{"formula": "InGaSe2", "sg": "P3m1, trigonal", "xc": "r²SCAN+D4", "computed max. energy gap near EF [eV]": 0.932, "computed HOMO-LUMO energy gap ΔEHL [eV]": 0.932}
{"formula": "In2GaAlN4", "sg": "Pm, monoclinic", "case": "neutral Ga antisite on the Al site, simulation box of 32 atoms", "xc": "PBE", "computed max. energy gap near EF [eV]": 0.505, "computed HOMO-LUMO energy gap ΔEHL [eV]": 0.505}
{"formula": "C", "sg": "R-3m", "case": "O substituting for C (site 2 of 2), 1 in 64", "xc": "HSE03", "remark": "doubtful: the k-points may have missed a band edge, or a crossing of bands", "computed max. energy gap near EF [eV]": 0.218, "computed HOMO-LUMO energy gap ΔEHL [eV]": 0.218, "experimental value": "undoped C (diamond, Fd-3m): band gap 5.45 eV"}
{"formula": "stishovite (silica)", "case": "N substituting for O, 1 of 16 replaced", "xc": "LDA", "computed max. energy gap near EF [eV]": 4.993, "computed HOMO-LUMO energy gap ΔEHL [eV]": 0.309, "experimental value": "undoped SiO2 (P42/mnm): optical gap 8.75 eV (single crystal, 290 K, optical absorption threshold)"}
{"formula": "SnSi5C6", "sg": "P3m1, trigonal", "case": "Ga substituting for Si (site 5 of 5), 1 of 20 replaced", "xc": "r²SCAN", "computed max. energy gap near EF [eV]": 1.605, "computed HOMO-LUMO energy gap ΔEHL [eV]": 0.000}
{"formula": "cubic aluminum fluoride", "case": "neutral native F interstitial, simulation box of 32 atoms", "xc": "PBEsol", "computed max. energy gap near EF [eV]": 7.129, "computed HOMO-LUMO energy gap ΔEHL [eV]": 0.000, "experimental value": "undoped AlF3 (R-3c): band gap 11.0 eV (approximate value)"}
{"formula": "WSeTe", "sg": "P63mc, hexagonal", "case": "vanadium substituting for W, -1.5% (0001) epitaxial strain, dopant fraction 1/8", "xc": "HSE06", "computed max. energy gap near EF [eV]": 0.630, "computed HOMO-LUMO energy gap ΔEHL [eV]": 0.000}
{"formula": "YScInN3", "sg": "I4mm, tetragonal", "case": "neutral Sc antisite on the Y site, simulation box of 30 atoms", "xc": "r²SCAN", "computed max. energy gap near EF [eV]": 1.053, "computed HOMO-LUMO energy gap ΔEHL [eV]": 1.053}
{"formula": "NaLiNb2O6", "sg": "R3, rhombohedral", "case": "neutral native Li interstitial, simulation box of 40 atoms", "xc": "BLYP", "computed max. energy gap near EF [eV]": 2.672, "computed HOMO-LUMO energy gap ΔEHL [eV]": 0.000}
{"formula": "AlN (aluminum nitride)", "sg": "F-43m, cubic", "xc": "HSEsol", "computed max. energy gap near EF [eV]": 4.488, "computed HOMO-LUMO energy gap ΔEHL [eV]": 4.488, "experimental value": "band gap 5.34 eV (zincblende)"}
{"formula": "wurtzite zinc oxide", "xc": "PBE+U", "computed max. energy gap near EF [eV]": 1.022, "computed HOMO-LUMO energy gap ΔEHL [eV]": 1.022, "experimental value": "band gap 3.2 eV (300 K)"}
{"formula": "AlB3P2As2", "sg": "R3m, rhombohedral", "xc": "PBE+D3(BJ)", "computed max. energy gap near EF [eV]": 0.279, "computed HOMO-LUMO energy gap ΔEHL [eV]": 0.279}
{"formula": "Pb3S2Se", "sg": "P-3m1, trigonal", "case": "neutral S monovacancy (site 2 of 2), simulation box of 36 atoms", "xc": "HSE06", "computed max. energy gap near EF [eV]": 0.479, "computed HOMO-LUMO energy gap ΔEHL [eV]": 0.479}
{"formula": "ferroelectric LiNbO3", "sg": "R3c", "case": "N substituting for O, 1 in 24", "xc": "PBEsol", "computed max. energy gap near EF [eV]": 1.978, "computed HOMO-LUMO energy gap ΔEHL [eV]": 0.336, "experimental value": "undoped LiNbO3 (R3c): optical gap 3.78 eV (single crystal, indirect, non-reduced crystal, optical absorption)"}
{"formula": "CuPt-type InGaAs2", "case": "P substituting for As (next to 1 Ga and 3 In), 1 of 14 replaced", "xc": "HSE06", "computed max. energy gap near EF [eV]": 0.716, "computed HOMO-LUMO energy gap ΔEHL [eV]": 0.716, "experimental value": "Ga0.5In0.5As (alloy): band gap 0.8 eV (polycrystal, 100 K, direct, n = 5e16 to 2.5e18 cm-3, photoconductivity)"}
{"formula": "pyrite-type platinum diarsenide", "case": "Ir substituting for Pt, 1 of 8 replaced", "xc": "PBEsol", "computed max. energy gap near EF [eV]": 0.209, "computed HOMO-LUMO energy gap ΔEHL [eV]": 0.000, "experimental value": "undoped PtAs2 (Pa-3): band gap 0.8 eV (thermal gap)"}
{"formula": "skippenite (Bi2Se2Te)", "case": "neutral Bi antisite on the Se site, simulation box of 35 atoms", "xc": "HSE06", "computed max. energy gap near EF [eV]": 0.579, "computed HOMO-LUMO energy gap ΔEHL [eV]": 0.157, "largest single-site spin moment (m_max) [Bohr magnetons]": 0.131, "experimental value": "undoped Bi2Se2Te (alloy, R-3m): band gap 0.25 eV (ARPES at 10-80 K)"}
{"formula": "Al4Te2SeS", "sg": "Pm, monoclinic", "xc": "HSE06@PBE", "computed max. energy gap near EF [eV]": 2.120, "computed HOMO-LUMO energy gap ΔEHL [eV]": 2.120}
{"formula": "Si2GeN4", "sg": "P21/m", "case": "neutral Ge-on-Si antisite (site 1 of 2), 28-atom cell", "xc": "HSE06@PBE", "computed max. energy gap near EF [eV]": 5.268, "computed HOMO-LUMO energy gap ΔEHL [eV]": 5.268}
{"formula": "K5Te3", "sg": "I4/m, tetragonal", "xc": "HSE06", "computed max. energy gap near EF [eV]": 0.986, "computed HOMO-LUMO energy gap ΔEHL [eV]": 0.986}
{"formula": "SiGe5N8", "sg": "Pm", "case": "Sb substituting for Ge (site 5 of 5), 1 in 10", "xc": "PBEsol", "computed max. energy gap near EF [eV]": 1.313, "computed HOMO-LUMO energy gap ΔEHL [eV]": 0.000}
{"formula": "SnGeSiN4", "sg": "Pm, monoclinic", "xc": "HSE06@PBE", "computed max. energy gap near EF [eV]": 2.841, "computed HOMO-LUMO energy gap ΔEHL [eV]": 2.841}
{"formula": "Ga5BP6", "sg": "P3m1, trigonal", "case": "neutral B antisite on the Ga site (site 2 of 5), simulation box of 36 atoms", "xc": "HSE06@PBE", "computed max. energy gap near EF [eV]": 1.361, "computed HOMO-LUMO energy gap ΔEHL [eV]": 1.361}
{"formula": "CaZrTa2O8", "sg": "C2, monoclinic", "case": "Nb substituting for Ta (site 2 of 2), 1 of 4 replaced", "xc": "WC", "computed max. energy gap near EF [eV]": 3.226, "computed HOMO-LUMO energy gap ΔEHL [eV]": 3.226}